First-principles data

* Ba (Im-3m): DFT-PBEsol (remark: doubtful) mean Fermi velocity ⟨v_F⟩ 3.622 10⁵ m/s
* zinc-blende ZnSe (F-43m): DFT (LDA) volume per atom 21.4 Å3/atom; vs measured: volume 22.76 Å³/atom (diffraction)
* Hf2Li (I4/mmm): DFT (r2SCAN) Debye temperature from elastic constants 210.4 K
* ordered ZnS0.5Te0.5 (R3m): DFT (LDA) directionally averaged hole effective mass (harmonic mean) 0.190 m₀
* MgCdSe2 (R-3m), on the lattice of MgZnSe2: PBE0@PBE calculated E_g (direct) 2.439 eV
* Al4P3N (P-43m): DFT (LDA) formation energy from the elements -0.74 eV/atom
* LuNiSb (F-43m), on the lattice of TiNiSb: AM05 calculated E_gap 0.35 eV
* Ta2WRu (P4/mmm): DFT (r2SCAN) resistivity ρ at 300 K 11.5 μΩ-cm
* NaCl: PBE+D3(BJ) volume per atom 21.7 Å3/atom; vs measured: volume 22.43 Å³/atom (diffraction)
* ordered Sc0.5Al0.5N (R3m), +0.8% uniaxial strain along [1-100]: BLYP (remark: doubtful: the k-points may have missed a band edge, or a crossing of bands) electron band mass 1.72 m₀
* zinc-blende BP, +0.75% uniaxial strain along [111]: DFT-PBEsol Voigt–Reuss–Hill shear modulus 162.7 GPa, Hill Young's modulus E_H 367.7 GPa, strain-induced change in total energy 0.679 meV per atom, longitudinal stress in uniaxial tension (+) or compression (−) 3.051 GPa, ν (Hill average) 0.130; vs measured: unstrained BP (F-43m): shear modulus 157 GPa (polycrystal, derived from nanoindentation modulus and X-ray bulk modulus), Young's modulus 324 GPa, Poisson's ratio 0.19
* antiperovskite Sc3AlC: PET-OMAD-S (machine-learned potential) bulk modulus B_0 97 GPa
* Au2CuIn (P3m1): PET-OMAD-S (machine-learned potential) volume per atom 17.0 Å3/atom
* B2 RuGa (Pm-3m): DFT-PBE volume per atom 13.9 Å3/atom; vs measured: volume 13.64 Å³/atom (diffraction)
* Al2Ti (Immm): DFT (r2SCAN) volume per atom 16.1 Å3/atom; vs measured: Al2Ti (Cmmm): volume 16.09 Å³/atom (diffraction)
* wurtzite BeO (P63mc): DFT-PBEsol bulk modulus B_0 219 GPa; vs measured: bulk modulus 240 GPa
* ZrNbC2 (Pmmn), 2 + 2 superlattice: MACE-MPA-0 (machine-learned potential) bulk modulus B_0 297 GPa
* cubic Li2S: DFT (r2SCAN) calculated E_gap 3.86 eV
* B2 AuZn (Pm-3m), at 20 GPa: DFT (r2SCAN) volume per atom 14.0 Å3/atom; vs measured: AuZn (Pm-3m) at ambient pressure: volume 15.48 Å³/atom (diffraction)
* Mg2TiSiO6 (R3): rigid-ion Morse (force field) volume per atom 9.9 Å3/atom
* L12 TiPd3, -0.8% uniaxial strain along [001]: DFT (r2SCAN) volume per atom 14.7 Å3/atom; vs measured: unstrained TiPd3 (Pm-3m): volume 13.94 Å³/atom (diffraction)
* Cs2PdC2 (P-3m1): DFT-PBEsol elastic stiffness c44 4.20 GPa, maximum zone-centre phonon frequency ω_max of the modelled cell 1828 1/cm, ν (Hill average) 0.324
* fluorite-type CoSi2 (Fm-3m): DFT-PBEsol lowest optical phonon frequency at Γ (imaginary shown as negative) 340.8 1/cm, λ_e-ph 0.377, electronic mean free path at T = 300 K 10.83 nm
* rock-salt HfN (Fm-3m): revPBE electronic DOS in a window of about ±0.4 eV centered on the Fermi energy 0.288 states/eV per atom